Computed values

Formula  Symmetry  Case  experiment  Method  Remark  Result
spinel CdFe2O4  -  -  CdFe2O4 (alloy, Fd-3m): smallest direct gap = 2.1 eV (film, 130 nm, optical absorption)  vdW-DF2  -  calculated lowest direct bandgap 0.46 eV
TmIn3  Pm-3m  -  -  BEEF-vdW, with its ensemble's spread  -  ΔHf -0.33 eV/atom
wurtz-stannite Cu2MgSiS4  -  -  -  B3LYP  -  ΔHf -0.91 eV/atom
C15b ZrNi5  -  -  -  revPBE  -  mean atomic volume 12.8 Å^3/atom
rutile RuO2  -  -  highest zone-centre phonon = 715 cm⁻¹ (rutile, B2g, highest of Raman-active modes only, Raman scattering)  r²SCANh  without LO-TO splitting  highest Γ-point phonon frequency 778 cm^-1
B1 RbF  -  -  highest zone-centre phonon = 156 cm⁻¹ (far-infrared reflection)  BLYP  without LO-TO splitting  highest Γ-point phonon frequency 128 cm^-1
HfAu2  I4/mmm  -  a = 3.527, c = 8.663 Å (MoSi2 type)  PBE0  -  lattice constant a 3.555 Å; length of lattice vector c 8.717 Å
LiGaO2  Pna21  -  -  revPBE+D3  -  isotropic modulus of rigidity 46.2 GPa; Young's modulus of a randomly oriented polycrystal 119 GPa; isotropic Poisson's ratio 0.284; elastic stiffness coefficient c11 169 GPa; elastic stiffness coefficient c12 72.2 GPa; elastic stiffness coefficient c13 54.2 GPa
gallium nitride (GaN)  -  -  electronic permittivity = 5.4 (wurtzite)  PBEsol  -  optical permittivity ε_opt 5.90
CaMg2Bi2  P-3m1  -  -  r2SCAN  -  cohesive energy E_coh 2.72 eV/atom
B2 PdAl  -  -  PdAl (phase not stated): formation enthalpy = -39 kcal/mol (298 K)  HSE06  -  ΔHf -1.02 eV/atom
BaCuB2O5  C2, No. 5  -  volume = 13.04 Å³/atom (diffraction)  r2SCAN  -  mean atomic volume 13.2 Å^3/atom
rubidium carbide (RbC8)  Fddd, No. 70  -  formation enthalpy = -48.5 kJ/mol (from graphite and excess metal)  r²SCAN+D4  -  ΔHf -0.04 eV/atom
GdMnO3  Pnma  -  -  PBE0  -  calculated lowest direct bandgap 2.95 eV
hexagonal Laves phase GdRu2  -  -  -  PBEsol  -  mean atomic volume 17.3 Å^3/atom
Heusler Co2FeGa  -  -  a = 5.737 Å (L2_1)  optB88-vdW  -  lattice constant a 5.710 Å
tungsten chloride (WCl4)  C2/m, No. 12  -  -  revPBE  -  net magnetic moment μ 0.00 μB/atom
chalcopyrite LiGaTe2  I-42d  on the r2SCAN+rVV10 structure  band gap = 2.41 eV  QSGW with the vertex  -  calculated lowest direct bandgap 3.16 eV
NaCl-type NdN  -  -  formation enthalpy = -73 kcal/mol (NaCl type)  PBEsol  -  ΔHf -1.47 eV/atom
malayaite (CaSnSiO5)  -  -  -  RPBE  -  compression modulus 100 GPa
β-brass (CuZn)  Pm-3m  -  a = 2.95 Å (β' (β-brass), CsCl type, 298 K)  BEEF-vdW  -  lattice constant a 2.993 Å
SbF3  Ama2, No. 40  -  formation enthalpy = -916 kJ/mol (298 K)  SCAN  -  ΔHf -2.43 eV/atom
orthorhombic SrPbO3  -  -  a = 5.964, b = 8.32, c = 5.86 Å (diffraction, on the paper's own axes)  r²SCAN+D4  -  lattice constant a 6.000 Å; lattice parameter b 8.336 Å; length of lattice vector c 5.862 Å
jeppeite (K2Ti6O13)  -  -  band gap = 3.5 eV (powder)  B3LYP  -  calculated E_gap 4.71 eV
cubic Ba2YTaO6  -  -  a = 8.42 Å (laboratory powder X-ray diffraction)  r²SCAN+rVV10  -  lattice constant a 8.433 Å
orthorhombic EuF3  -  -  formation enthalpy = -1612 kJ/mol, or -4.177 eV/atom  rVV10  -  ΔHf -3.87 eV/atom
molybdenum carbide (Mo2C)  Pbcn, No. 60  -  a = 4.737, b = 6.032, c = 5.202 Å (powder XRD, on the paper's own axes)  revTPSS  -  lattice constant a 4.727 Å; lattice parameter b 6.018 Å; length of lattice vector c 5.183 Å
scheelite-type EuWO4  -  -  -  r²SCAN+rVV10  -  spin moment of europium 6.63 μB; spin moment of tungsten 0.07 μB
alpha-Fe2O3  R-3c, No. 167  -  formation enthalpy = -824.2 kJ/mol (haematite, 298.15 K)  r2SCAN  -  ΔHf -1.70 eV/atom
thallium tin sulfide (Tl2SnS3)  C2/m, No. 12  on the r2SCAN+rVV10 structure  band gap = 1.44 eV (monoclinic)  HSE06  -  calculated E_gap 1.42 eV
XA-type Fe2CoSi  -  -  -  HSEsol  -  ΔHf -0.26 eV/atom
tantalum nitride (Ta3N5)  Cmcm, No. 63  on the r2SCAN structure  -  G0W0@PBE  -  calculated lowest direct bandgap 2.31 eV